Calculated properties

When In2Ni2BiSb (P-4m2) is calculated with PET-OMat-S (machine-learned potential), the highest zone-center phonon frequency of the computed cell is 169.7 cm-1 and the formation energy referenced to the F-43m phases of InNiSb and InNiBi is 4.486 meV atom⁻¹. When Ta3Rh (Fm-3m) is calculated with vdW-DF-cx, the formation energy per atom is -0.22 eV/atom. We ran TASK on HfMo4Se10 (P-3m1, trigonal) and found that its DOS near EF (about ±0.4 eV) is 0.493 states/eV per atom. When ordered Cd0.25Hg0.25Zn0.5Te (I-4, tetragonal) is calculated with r²SCAN, the atomic volume is 31.7 A^3/atom. When Ti6CN5 (R32, rhombohedral) is calculated with PET-OMat-S (machine-learned potential), the formation energy per atom is -1.25 eV/atom. When TiSiC2 (P3m1) (at 6 GPa) is calculated with PBEsol, the atomic volume is 11.1 A^3/atom. When Sn4AsI2Br3 (C2/m) is calculated with r²SCAN, the directionally averaged hole effective mass (harmonic mean) is 0.150 m_0, the highest zone-center phonon frequency of the computed cell is 159.0 cm-1 and the formation energy referenced to the C2/m phases of Sn4AsI5 and Sn4AsBr5 is 1.873 meV atom⁻¹. We ran evGW0@r2SCAN on ordered CuGaSe1.5S0.5 (C2, monoclinic) and found that its calculated Eg^dir is 1.110 eV. Measurements on CuGaSe1.5S0.5 (alloy, I-42d) find a band gap of 1.87 eV (experimental value quoted from Samanta). When ordered PtS0.6SeTe0.4 (P3m1, trigonal) (external pressure of 8 GPa) is calculated with r2SCAN+D3(BJ), the atomic volume is 18.4 A^3/atom. We ran r²SCAN on In3NPAs (Cm) and found that its unit-cell parameter a is 13.34 angstrom, its lattice constant b is 3.996 angstrom, its c lattice constant is 5.617 angstrom, its crystal density is 5.678 g/cm3, its mean distance to the closest neighbouring atom is 2.321 angstrom and its average In nearest-neighbor distance is 2.209 angstrom. We ran TASK on NiSiO3 (R-3, rhombohedral) (uniaxial [0001] strain of -2.25%) and found that its largest local magnetic moment (spin contribution) is 1.688 μ_B. We ran r²SCAN on NbAu (P21/m, monoclinic) and found that its crystal density is 13.61 g/cm3, its mean distance to the closest neighbouring atom is 2.856 angstrom, its unit-cell parameter a is 2.856 angstrom, its lattice constant b is 2.857 angstrom, its c lattice constant is 8.670 angstrom and its cell angle beta (conventional cell) is 90.03 degrees. We ran AM05 on Sb4BNAs4 (I-4) and found that its atomic volume is 21.7 A^3/atom. When Pb3Ge2Si (P3m1) (on the lattice of Sn3Ge2Si) is calculated with LDA, the DOS near EF (about ±0.2 eV) is 0.059 states/eV per atom. We ran optB86b-vdW on AcScF6 (R-3m) (at 8 GPa) and found that its atomic volume is 12.8 A^3/atom. We ran r²SCAN on HfTaAg (P4/nmm, tetragonal) and found that its formation energy per atom is -0.05 eV/atom. When MoF3 (C2/m, monoclinic) is calculated with PBEsol+DMFT, the maximum PM-phase persistent d-shell moment is 0.000 μ_B and the maximum equal-time d-shell moment is 1.563 μ_B. We ran mBJ on AgMgAsS4 (I-4) and found that its calculated Eg^dir is 2.460 eV. We ran r²SCAN on Li2Au2SnPbO4 (C2, monoclinic) and found that its calculated Eg^dir is 1.440 eV. When BaPdCdGa (R3m, rhombohedral) (uniaxial [0001] strain of +2%, laterally clamped) is calculated with r²SCAN, the DOS near EF (about ±0.2 eV) is 0.575 states/eV per atom, the mean magnitude of the group velocity on the Fermi surface is 5.151 10⁵ m/s, the E(ε) − E(0) is 1.685 meV atom⁻¹ and the applied uniaxial stress (σ > 0 for tension) is 1.059 GPa. When LaNi2In2B (P4/mmm, tetragonal) is calculated with PBEsol+DMFT, the maximum PM-phase persistent d-shell moment is 0.056 μ_B, the maximum equal-time d-shell moment is 1.011 μ_B and the quasiparticle mass renormalisation is 1.121. When TiVGe2Si2 (F222, orthorhombic) is calculated with PET-MAD-S 1.6 (machine-learned potential), the formation energy per atom is -0.35 eV/atom. We ran HSE06 on Li2AuCl (Fm-3m) and found that its crystal density is 5.532 g/cm3, its mean distance to the closest neighbouring atom is 2.885 angstrom, its unit-cell parameter a is 6.662 angstrom and its average distance from the Li site to its 8 nearest neighbors is 2.885 angstrom. We ran r²SCAN on InSn2 (Fmmm) and found that its atomic volume is 27.0 A^3/atom. When NaMnSb (P4/nmm) (-1% uniaxial strain along [100]) is calculated with PBEsol+DMFT, the maximum PM-phase persistent d-shell moment is 4.784 μ_B and the maximum equal-time d-shell moment is 4.807 μ_B. We ran vdW-DF3-opt1 on Zr2GeAsTe2 (P-4m2) and found that its DOS near EF (about ±0.2 eV) is 0.311 states/eV per atom. We ran EAM (force field) on Cu3PdNi4 (R-3m, rhombohedral) and found that its atomic volume is 11.8 A^3/atom. We ran r²SCAN on Ba2MgIn3 (Cm) (+1.5% biaxial strain in the (001) plane, other dimensions held) (remark: doubtful: two programs disagree under PBEsol) and found that its longest Ba–X distance (X = first-shell neighbor) is 4.480 angstrom. When Ta4CuNi2 (Cmmm, orthorhombic) is calculated with r2SCAN+rVV10, the atomic volume is 14.6 A^3/atom. When YZrCu (P4/nmm, tetragonal) is calculated with PBEsol, the formation energy per atom is -0.10 eV/atom. We ran PET-OMAD-S (machine-learned potential) on TiMo2 (Fmmm, orthorhombic) and found that its formation energy per atom is -0.08 eV/atom. When NaCdP (P63/mmc, hexagonal) is calculated with PET-OMat-S (machine-learned potential), the B0 is 30 GPa.